titanium monosilicide (TiSi) in Cmmm, -1.6% uniaxial strain along [001] / DFT (LDA) / theoretical Eg 0.0 eV [expt.: unstrained TiSi (Pnma): band gap 0 eV (metallic, no gap)]
In5Ga3Se8 in P3m1 / r2SCAN+D3(BJ) / lattice parameter along the a axis 3.916 Å / c 33.23 Å / crystal density 5.324 g cm⁻³ / average nearest-neighbour interatomic distance 2.578 Å
ordered Ge0.25Si0.75 in P-4m2 / DFT-PBEsol / V/N 21 Å³ per atom
ordered Cd0.5Zn0.5O in Cm, +2% biaxial strain in the (001) plane, other dimensions held / vdW-DF-C09 (remark: doubtful: the gap is so narrow that the bands may be crossed or inverted) / theoretical minimum direct energy gap 0.028 eV
MgPb2Se2Te in Imm2, +1.5% biaxial strain in the (010) plane / PW91 / V/N 30 Å³ per atom
51R-silicon carbide in R3m, +1% biaxial strain in the (0001) plane / DFT-PBEsol / hole effective mass (harmonic mean over directions) 0.533 m_0 / strain-induced change in total energy 3.719 meV/atom / average of the two in-plane principal stresses (tension taken as positive) 5.722 GPa [expt.: unstrained SiC (4H, P63mc): hole mass 1 m_e (density-of-states)]
Sb3V3N8 in Pm / PET-OMAD-S (machine-learned potential) / K0 34 GPa
potassium (K) in Fm-3m / DFT-PBEsol / electronic density of states near the Fermi level (within about 0.2 eV) 0.757 states/eV per atom / ⟨vF⟩ 8.118 10⁵ m/s / Drude plasma energy ħω_p averaged over directions 4.227 eV / directionally averaged resistivity–mean free path product 21.81 10⁻¹⁶ Ω m² / energy relative to bcc 1.99 meV/atom [expt.: K (Im-3m): plasma energy 3.9 eV]
Ga2NP in P3m1, +2.4% uniaxial strain along [0001], other dimensions held / PET-MAD-S 1.6 (machine-learned potential) (remark: without LO-TO splitting) / highest Γ-point phonon frequency 550 cm^-1
Ba3NiSi2O8 in C2/c / PBE+U / maximum spin magnetic moment on a single atom 1.830 μ_B
CSi3 in P-4m2, at 9 GPa / GFN1-xTB (tight binding) / theoretical Eg 0.0 eV
AgCuIn4 in I422, +3% uniaxial strain along [001], other dimensions held / DFT-r2SCAN / average nearest-neighbour interatomic distance 2.871 Å / minimum first-shell distance around Cu 2.771 Å / maximum first-shell bond length around copper 2.921 Å
ordered Ge0.2Si0.8 in R3m, +2% biaxial strain in the (10-10) plane / Tersoff (force field) / V/N 21 Å³ per atom
Sr2TiNbO6 in P4/mmm, +0.75% shear strain between [110] and [001] / DFT-PBEsol / electronic density of states near the Fermi level (within about 0.2 eV) 0.208 states/eV per atom / strain-induced change in total energy 0.189 meV/atom / shear component of the stress tensor 0.651 GPa
Cd5ZnS5Se in P2, +3% uniaxial strain along [001], other dimensions held / DFT-PBEsol / electron effective mass 0.10 m_0
In4AsN3 in P-43m, +0.75% uniaxial strain along [111] / DFT-PBE / theoretical Eg 0.0 eV
AgWO3 in Pm-3m / DFT-PBE / K0 222 GPa
ordered Sn0.75Ge0.25Se in Pm, +0.5% biaxial strain in the (001) plane / r2SCAN+rVV10 / maximum first-shell bond length around tin 2.797 Å / strain component in the direction normal to (001) -0.302 %
Y3AlO6 in R3 / DFT-PBE (remark: doubtful) / hole effective mass (harmonic mean over directions) 2.182 m_0
HfTa in P4/mmm / DFT (LDA) / electronic density of states near the Fermi level (within about 0.2 eV) 1.410 states/eV per atom
AuCNS in P63mc / DFT-PBEsol / V/N 21 Å³ per atom
Li2MgPb in P63/mmc / DFT-PBEsol / second-order elastic constant C44 13.74 GPa / νH 0.209 / polycrystalline longitudinal elastic wave velocity vl 3.515 km s⁻¹ / speed of sound (shear waves, polycrystal) 2.132 km s⁻¹ / elastic Debye temperature θD 250.1 K
gamma′-tetracobalt nitride / PET-OMat-S (machine-learned potential) / K0 213 GPa
HfPdNi2Ge2 in P4mm / DFT-PBE / electronic density of states near the Fermi level (within about 0.2 eV) 0.997 states/eV per atom
ordered W0.5Mo0.5N in P-3m1, +2% biaxial strain in the (0001) plane / WC / electronic density of states near the Fermi level (within about 0.2 eV) 0.435 states/eV per atom / ⟨vF⟩ 7.228 10⁵ m/s
TiMoNi2Si4 in P2/m / DFT-PBE / E_form -0.4 eV per atom
rutile tin dioxide, -2% uniaxial strain along [001] / DFT (LDA) / theoretical minimum direct energy gap 0.727 eV [expt.: unstrained SnO2 (P42/mnm): band gap 3.5 eV (approximate)]
platinum dioxide (PtO2) in Fm-3m / rSCAN (remark: doubtful: it includes the strain energy of another functional's geometry) / E_form -0.1 eV per atom [expt.: PtO2 (phase not stated): formation enthalpy -134 kJ/mol (298 K)]
TaVO5 in Pm / DFT (LDA) / V/N 12 Å³ per atom [expt.: TaVO5 (Pnma): volume 16.19 Å³/atom (diffraction)]
ordered Ca0.5Sr0.5HfO3 in P4/mmm / revTPSS / electron effective mass 0.48 m_0
ordered Sn0.0625Si0.4375Ge0.5 in P-4m2 / DFT-PBEsol / V/N 22 Å³ per atom
Zr2Mo2InTe8 in Imm2, -0.5% biaxial strain in the (001) plane / DFT-PBE / maximum first-shell bond length around molybdenum 3.288 Å / strain component in the direction normal to (001) 0.435 %